Compound; Space group; Case; Method; Remark; Result; observed
HfTiGe2O8; I-4; 1 + 1 superlattice; DFT-PBEsol; doubtful; harmonic mean of the directional hole effective masses 3.561 mₑ; -
Cs2PdBiSb; C2/m; 2 + 2 superlattice; DFT-PBEsol; -; harmonic mean of the directional hole effective masses 0.964 mₑ; -
As2 C1 K2; #12; -; DFT (LDA); -; harmonic mean of the directional hole effective masses 1.194 mₑ; -
Bi1 Cd1 H1 Sr1; #129; -; DFT (r2SCAN); -; "harmonic mean of the directional hole effective masses 0.304 mₑ; median energy of optical excitations 3.137 eV"; -
SrMg2AsP; Cmme; 2 + 2 superlattice; hybrid DFT (HSE06); doubtful; harmonic mean of the directional hole effective masses 0.471 mₑ; -
Br2 Cl1 Cs1 Ge1; #99; -; DFT (r2SCAN); -; harmonic mean of the directional hole effective masses 0.073 mₑ; -
Pt3 Rb2 S2 Se2; #65; periodic 2/2 multilayer; DFT-PBEsol; -; harmonic mean of the directional hole effective masses 0.909 mₑ; -
Ge1 Li2 Lu2 Pd2 Si1; #156; periodic 3/3 multilayer; TPSS; -; harmonic mean of the directional hole effective masses 0.225 mₑ; -
Sn2Ge2SeSTe2; Pm; -; r²SCAN+rVV10; -; harmonic mean of the directional hole effective masses 0.269 mₑ; -
Mg1 N3 P1 Zn1; #8; periodic 1/1 multilayer; hybrid DFT (HSE06); -; harmonic mean of the directional hole effective masses 0.954 mₑ; -
GaNbO4; P2/c; -; LAK; doubtful; harmonic mean of the directional hole effective masses 2.181 mₑ; -
Hf1 O6 Pb2 Zr1; #38; periodic 1/1 multilayer; LAK; -; harmonic mean of the directional hole effective masses 0.622 mₑ; -
ScGaNb2O8; P2; 1 + 1 superlattice; LAK; doubtful; harmonic mean of the directional hole effective masses 2.252 mₑ; -
Pb1 S1 Se1 Sn1; #8; -; r²SCAN+rVV10; -; harmonic mean of the directional hole effective masses 0.307 mₑ; -
3R-copper aluminum oxide; -; -; BLYP; doubtful; harmonic mean of the directional hole effective masses 1.187 mₑ; hole mass = 0.9 m_e (delafossite 3R, single crystal, in the basal plane, 300 K, ARPES)
wurtzite magnesium selenide; #186; -; GLLB-SC; -; harmonic mean of the directional hole effective masses 0.693 mₑ; -